| Compound | Symmetry | Functional | Remark | top zone-centre optical mode [cm-1] | experiment |
|---|---|---|---|---|---|
| AgAsF4 | P4/mmm | PBEsol | without LO-TO splitting | 399 | - |
| RbLiZrF<sub>6</sub> | P312 | PBEsol | without LO-TO splitting | 570 | - |
| SrZn<sub>4</sub>Ge<sub>3</sub> | P4/mmm | PBEsol | without LO-TO splitting | 228 | - |
| Ca2ZrO4 | I4/mmm | PBEsol | without LO-TO splitting | 645 | - |
| Cu6In2SnSb | Pmm2 | PET-OMat-S (machine-learned potential) | without LO-TO splitting | 223 | - |
| CO2 | Pbcn | LDA | without LO-TO splitting | 2398 | CO2 (alpha-CO2 (cubic), Pa-3): highest zone-centre phonon 2344 cm⁻¹ (film, 65 K, infrared transmission spectroscopy) |
| BeCdSe2 | I-42d | PET-MAD-S 1.6 (machine-learned potential) | without LO-TO splitting | 496 | - |
| Hf<sub>2</sub>Fe<sub>7</sub> | C2/m | PET-OMat-S (machine-learned potential) | without LO-TO splitting | 362 | - |